In5NP4 (I-4)
functional: GGA-PBEsol
calculated smallest direct gap: 0.163 eV

PdPtNi2GeSi (P4mm), under uniaxial strain of -1.6% in the [110] direction
functional: r²SCAN
volume: 13.0 Å³ per atom

Nb5VC6 (P-3m1)
functional: HSE
density of states within about 0.4 eV of the Fermi level: 0.321 states/eV per atom

CoNiHg2 (P4/mmm)
functional: HISS
remark: not the ground state
lowest optical phonon at the zone centre (negative if imaginary): 77.12 cm⁻¹

HgZn5S3Se3 (P3m1)
functional: WC
calculated band gap: 0.68 eV

MoVB4 (Immm)
functional: GGA-PBEsol
lowest optical phonon at the zone centre (negative if imaginary): 101.5 cm⁻¹

TiO (P-62m)
functional: HISS
volume: 10.0 Å³ per atom
experiment: TiO (Fm-3m): volume = 9.11 Å³/atom (diffraction)

Sr2NiAuN (P4/mmm)
functional: GGA-PBEsol
resistivity times mean free path, ρλ (in the basal plane): 29.14 10⁻¹⁶ Ω m²
resistivity times mean free path, ρλ (along c): 9.286 10⁻¹⁶ Ω m²
Poisson's ratio (Hill average): 0.281
longitudinal speed of sound in a polycrystal: 4.125 km/s
transverse speed of sound in a polycrystal: 2.278 km/s
elastic Debye temperature: 277.7 K

Ti10CdIn (C2/m), under uniaxial strain of -1% in the [100] direction
functional: r²SCAN
volume: 17.7 Å³ per atom

YZr2 (R-3m)
functional: GGA-PBEsol
remark: doubtful
resistivity at 300 K: 89.0 μΩ cm

ScAgCuIn (F-43m), biaxially strained by +1% in the (001) plane
functional: PET-OMat-S (machine-learned potential)
volume: 18.2 Å³ per atom

Zr2AuAg (Pmmm)
functional: HISS+SOC
remark: doubtful: it relaxed to a cell whose proportions differ from the given one's by over 8%
density of states within about 0.2 eV of the Fermi level: 0.607 states/eV per atom
mean Fermi velocity: 6.553 10⁵ m/s

BaSrSTe (R3m)
functional: optPBE-vdW
calculated smallest direct gap: 2.155 eV

FeIrRh3 (Cm)
functional: PET-OMat-S (machine-learned potential)
remark: not the ground state
transverse speed of sound in a polycrystal: 3.460 km/s
elastic Debye temperature: 478.1 K

VPd2Au (P4/mmm), under uniaxial strain of +1.5% in the [100] direction
functional: HSE
remark: without LO-TO splitting
top optical phonon: 263 cm⁻¹

V3Cu (Cmmm), at p = 10 GPa
functional: WC
density of states within about 0.2 eV of the Fermi level: 0.870 states/eV per atom
mean Fermi velocity: 3.400 10⁵ m/s

LuFeNO (P4/mmm)
functional: HSE
remark: doubtful
calculated band gap: 1.04 eV

BaCuGaSn2 (I4mm)
functional: r²SCAN
volume: 24.8 Å³ per atom

W4Cu (I4/mmm)
functional: MACE-MPA-0 (machine-learned potential)
shear modulus (Hill average): 89.20 GPa
Young's modulus (Hill average): 240.6 GPa
elastic constant C11: 362.4 GPa
elastic constant C12: 224.6 GPa
elastic constant C13: 205.6 GPa
elastic constant C33: 391.5 GPa

Au2Ga2SSe3 (C2)
functional: rev-vdW-DF2
volume: 23.8 Å³ per atom

SrSiN2 (I-42d)
functional: PET-OMat-S+D3(BJ) (machine-learned potential)
volume: 13.1 Å³ per atom
experiment: SrSiN2 (P21/c): volume = 13.81 Å³/atom (diffraction)

Ta3W2Cu (P4/mmm)
functional: SevenNet-l3i5 (machine-learned potential)
remark: without LO-TO splitting
top optical phonon: 169 cm⁻¹

SrPt3In2 (P6/mmm)
functional: HISS
lowest optical phonon at the zone centre (negative if imaginary): -51.26 cm⁻¹

NaPbSeCl (R3m)
functional: PET-OMat-S (machine-learned potential)
shear modulus (Hill average): 14.34 GPa
Young's modulus (Hill average): 36.03 GPa
elastic constant C11: 48.57 GPa
elastic constant C12: 18.13 GPa
elastic constant C13: 13.75 GPa
elastic constant C33: 36.84 GPa